## AuBi in No. 11
rMS-RPBEl results
cell volume per atom: 24.0 Å^3/atom

## MgGa6Al in No. 123, at p = 7.5 GPa
PET-OMat-S (machine-learned potential) results
cell volume per atom: 16.5 Å^3/atom

## ScNi2Si3 in No. 139
PET-MAD-S 1.6 (machine-learned potential) results
cell volume per atom: 14.0 Å^3/atom

## MgFePdPt in Pmma, Pmma order with 75% unlike pairs
PET-OMat-S (machine-learned potential) results
cell volume per atom: 15.0 Å^3/atom

## Mg2Ni10As3P in C2, +1.5% biaxial strain in the (010) plane
HSEsol results
cell volume per atom: 12.7 Å^3/atom

## Cs3RbSe2 in Ibam
GGA-PBEsol results
cell volume per atom: 46.2 Å^3/atom

## C4H16B5NO11 in No. 1, +0.75% isotropic strain within the (001) plane
SevenNet-0+D3(BJ) (machine-learned potential) results
cell volume per atom: 9.4 Å^3/atom
experiment: unstrained C4H16B5NO11 (P1): volume = 9.50 Å³/atom (120 K, diffraction)

## Cu4InSn2Sb in No. 25
r²SCAN results
cell volume per atom: 18.2 Å^3/atom

## WInO4 in No. 65, uniaxially strained by +2% along [010]
GGA-PBEsol results
cell volume per atom: 12.2 Å^3/atom

## chalcopyrite copper gallium sulfide
r²SCAN results
cell volume per atom: 18.6 Å^3/atom
experiment: volume = 18.75 Å³/atom (diffraction)

## Co2CuAl4 in No. 166
r²SCAN results
cell volume per atom: 12.9 Å^3/atom

## BSiSbN4 in R3
r²SCAN results
cell volume per atom: 14.6 Å^3/atom

## Ge7SSe5Te in R3m
r²SCAN results
cell volume per atom: 23.9 Å^3/atom

## Mg2Sn2PAs3 in P1
MACE-MPA-0 (machine-learned potential) results
cell volume per atom: 27.5 Å^3/atom

## TiCoAg in No. 107, at p = 7.5 GPa
r²SCAN results
cell volume per atom: 13.8 Å^3/atom

## CsAlSe2O8 in No. 164, at p = 8 GPa
CHGNet 0.3.0 (machine-learned potential) results
cell volume per atom: 14.9 Å^3/atom